r²SCAN predicts that uranium arsenide [P6_3/mmc, hexagonal] (starting from the NiAs-type structure) (remark: doubtful: the cell isn't fully relaxed) has a net magnetic moment of 1.47 μB/atom.
HSE predicts that U2O2Te [I4/mmm] has a net magnetic moment of 1.20 μB/atom.
DFT-LDA predicts that the manganese cobalt boride MnCoB2 [Pmc2_1, orthorhombic] has a net magnetic moment of 0.37 μB/atom. Measurements on Co0.5Mn0.5B (alloy, Pnma) find a saturation moment per atom of 0.4245 μB (VSM).
PBEsol+SOC predicts that rock-salt CoO [Fm-3m] (+1.6% biaxial strain in the (110) plane) (remark: not the ground state) has a net magnetic moment of 1.32 μB/atom.
r²SCAN+SOC gives Co2MnGa [P4/mmm] (started as P4/mmm (form 1)) a net magnetic moment of 1.28 μB/atom. In the lab, Co2MnGa (L21, Fm-3m) shows a saturation moment per atom of 1.01 μB (spontaneous magnetisation at 4.2 or 5 K).
r²SCAN-L predicts that neptunium tribromide [P6_3/m, hexagonal] ((0001)-plane biaxial strain: +1.6%) has a net magnetic moment of 1.00 μB/atom.
GGA-PBEsol predicts that the Ir-Ni-Ga compound IrNi12Ga3 [P4/mmm, tetragonal] has a net magnetic moment of 0.21 μB/atom.
v2-sregTM predicts that chromium ditelluride [Pnnm, orthorhombic] (remark: not the ground state) has a net magnetic moment of 0.00 μB/atom. Measurements on CrTe2 (P-3m1) find a saturation moment per atom of 0.7 μB (magnetisation).
HSE predicts that CrTi5HfN7 [R3m] has a net magnetic moment of 0.14 μB/atom.
DFT-LDA predicts that the Fe-Ni compound Fe3Ni2 [P-3m1, trigonal] has a net magnetic moment of 1.19 μB/atom. In the lab, Fe0.6Ni0.4 (alloy, Fm-3m) shows a saturation moment per atom of 1.78 μB (magnetisation).
AM05+SOC gives the Cr-Au compound CrAu4 [I4/m, tetragonal] (↑↑↓ spin order) a net magnetic moment of 0.24 μB/atom.
rMS-RPBEl predicts that PuAl2 [Fd-3m] (remark: not the ground state) has a net magnetic moment of 1.86 μB/atom.
r²SCAN+rVV10 predicts that the vanadium platinum sulfide VPt2S6 [R-3, rhombohedral] (AFM, alternating (10-10) planes) has a net magnetic moment of 0.00 μB/atom.
MVS gives the Ni-Co compound Ni3Co4 [I4/mmm, tetragonal] a net magnetic moment of 1.38 μB/atom.
GGA-PBEsol gives NiCu [P3m1] (at 4 GPa) a net magnetic moment of 0.20 μB/atom.
GGA-PBEsol predicts that hexagonal Gd2O2S [P-3m1] (+2.25% biaxial strain in the (11-20) plane, other dimensions held) has a net magnetic moment of 2.80 μB/atom.